rock-salt CaSe [Fm-3m] by RPBE (remark: without LO-TO splitting) => highest phonon wavenumber at q = 0 (without LO–TO splitting) 156 cm^-1; vs experiment: highest zone-centre phonon = 168 cm⁻¹ (single crystal, infrared reflection)
Ge by vdW-DF2 (remark: without LO-TO splitting) => highest phonon wavenumber at q = 0 (without LO–TO splitting) 239 cm^-1; vs experiment: highest zone-centre phonon = 300.7 cm⁻¹ (diamond, single crystal, 298 K, Raman scattering)
rutile-type O2Ru by vdW-DF-cx (remark: without LO-TO splitting) => highest phonon wavenumber at q = 0 (without LO–TO splitting) 713 cm^-1; vs experiment: highest zone-centre phonon = 715 cm⁻¹ (rutile, B2g, highest of Raman-active modes only, Raman scattering)
wolframite-type MgWO4 [P2/c] by PBE0 (remark: without LO-TO splitting) => highest phonon wavenumber at q = 0 (without LO–TO splitting) 942 cm^-1; vs experiment: highest zone-centre phonon = 916.8 cm⁻¹ (wolframite, 298 K, highest Raman-active mode, Ag; infrared modes not listed, Raman spectroscopy)
211 MAX phase AlCV2 by vdW-DF-cx (remark: without LO-TO splitting) => highest phonon wavenumber at q = 0 (without LO–TO splitting) 715 cm^-1
rhombohedral Sn4As3 (tin arsenide) [R-3m] by PET-MAD, harmonic, on a structure that the potential relaxed and DFT didn't (remark: without LO-TO splitting) => highest phonon wavenumber at q = 0 (without LO–TO splitting) 166 cm^-1; vs experiment: Sn4As3 (R3m): highest zone-centre phonon = 178 cm⁻¹ (single crystal, polarized Raman)
chalcostibite CuSbS2 [Pnma] by AM05 (remark: without LO-TO splitting) => highest phonon wavenumber at q = 0 (without LO–TO splitting) 338 cm^-1; vs experiment: CuSbS2 (chalcostibite, Pnma): highest zone-centre phonon = 335 cm⁻¹ (film, Raman)
spinel Co2O4Zn by r2SCAN (remark: without LO-TO splitting) => highest phonon wavenumber at q = 0 (without LO–TO splitting) 725 cm^-1; vs experiment: Co2O4Zn (spinel, Fd-3m): highest zone-centre phonon = 686.31 cm⁻¹ (A1g, Raman-active modes only, cation-disordered electrodeposited film)
cubic TlCl (thallium chloride) [Pm-3m] by rev-vdW-DF2 (remark: without LO-TO splitting) => highest phonon wavenumber at q = 0 (without LO–TO splitting) 56 cm^-1; vs experiment: zone-centre TO phonon = 63.7 cm⁻¹ (single crystal, 298 K)
alpha-MoO3 [Pnma] by BEEF-vdW (remark: without LO-TO splitting) => highest phonon wavenumber at q = 0 (without LO–TO splitting) 1014 cm^-1; vs experiment: highest zone-centre phonon = 1000 cm⁻¹ (298 K, b_u Mo-O1 stretch, infrared spectroscopy)
YAG (Al5O12Y3) by LDA (remark: without LO-TO splitting) => highest phonon wavenumber at q = 0 (without LO–TO splitting) 868 cm^-1; vs experiment: highest zone-centre phonon = 857 cm⁻¹ (garnet, powder, 300 K, Raman spectroscopy)
KV4O10 [Cmcm] by vdW-DF-cx (remark: without LO-TO splitting) => highest phonon wavenumber at q = 0 (without LO–TO splitting) 1051 cm^-1
ZrSnS3 [Pnma] by r2SCAN (remark: without LO-TO splitting) => highest phonon wavenumber at q = 0 (without LO–TO splitting) 332 cm^-1; vs experiment: highest zone-centre phonon = 331.5 cm⁻¹ (single crystal, 5 K, Raman)
CsCl-type ITl [Pm-3m] by r2SCANh (remark: without LO-TO splitting) => highest phonon wavenumber at q = 0 (without LO–TO splitting) 25 cm^-1; vs experiment: zone-centre TO phonon = 52 cm⁻¹ (CsCl type)
fluorite CdF2 by MS2 (remark: without LO-TO splitting) => highest phonon wavenumber at q = 0 (without LO–TO splitting) 307 cm^-1; vs experiment: highest zone-centre phonon = 315 cm⁻¹ (300 K, Raman scattering)
stibnite S3Sb2 [Pnma] by r2SCAN+rVV10 (remark: without LO-TO splitting) => highest phonon wavenumber at q = 0 (without LO–TO splitting) 344 cm^-1